When tetragonal Th₃Pd₁₂Hg (P4/mmm) is calculated with r2SCAN meta-GGA, the shear modulus is 55 GPa and the Young's modulus is 146 GPa. When M-YTaO₄ (C2/c) is calculated with r2SCAN meta-GGA, the shear modulus is 77 GPa and the Young's modulus is 200 GPa. Measurements on YTaO4 (P2/c) find a Young's modulus of 182 GPa (film, nanoindentation). When Ti8C3N (P63mc) is calculated with r2SCAN meta-GGA, the shear modulus is 87 GPa and the Young's modulus is 223 GPa. When cubic ordered Ta₀.₂₅Nb₀.₇₅ (Fm3̄m) is calculated with r2SCAN meta-GGA, the shear modulus is 37 GPa and the Young's modulus is 105 GPa. When orthorhombic CsMgAlF₆ (Imma) is calculated with r²SCAN+rVV10, the shear modulus is 45 GPa and the Young's modulus is 110 GPa. We ran r2SCAN meta-GGA on chalcopyrite CdSnP2 (I-42d) and found that its shear modulus is 31.5 GPa and its Young's modulus is 81.4 GPa. We ran GGA-PBEsol on orthorhombic TiTa₂C₃ (Immm) and found that its shear modulus is 229 GPa and its Young's modulus is 555 GPa. We ran r²SCAN+rVV10 on TlSn4S8 (C2/m) and found that its shear modulus is 13 GPa and its Young's modulus is 34 GPa. When rhombohedral Sb2Te3 (R-3m) is calculated with r²SCAN+U+rVV10, the shear modulus is 20 GPa and the Young's modulus is 50 GPa. As measured, it has a shear modulus of 18 GPa (polycrystal, 300 K, resonant ultrasound) and a Young's modulus of 45 GPa (polycrystal, 300 K, resonant ultrasound). When tetragonal TaCu (P4/nmm) is calculated with r²SCAN+rVV10, the shear modulus is 42 GPa and the Young's modulus is 117 GPa. We ran r²SCAN+rVV10 on tetragonal TaIr₅Al₄ (P4/mmm) and found that its shear modulus is 152 GPa and its Young's modulus is 383 GPa. We ran r2SCAN meta-GGA on monoclinic SnIrO₄ (P2₁/c) and found that its shear modulus is 99 GPa and its Young's modulus is 262 GPa. We ran r2SCAN meta-GGA on orthorhombic Fe₅Co₆Si (Immm) and found that its shear modulus is 120 GPa and its Young's modulus is 300 GPa. When monoclinic Pb₂MnTeO₆ (C2/m) is calculated with r²SCAN+U, the shear modulus is 37 GPa and the Young's modulus is 102 GPa. When Nd2(C4H4O4)2(C2O4)·2H2O (P-1) is calculated with r²SCAN+rVV10, the shear modulus is 15 GPa and the Young's modulus is 39 GPa. We ran r2SCAN meta-GGA on tetragonal LaCu₄Al₂ (I4/mmm) and found that its shear modulus is 47 GPa and its Young's modulus is 123 GPa.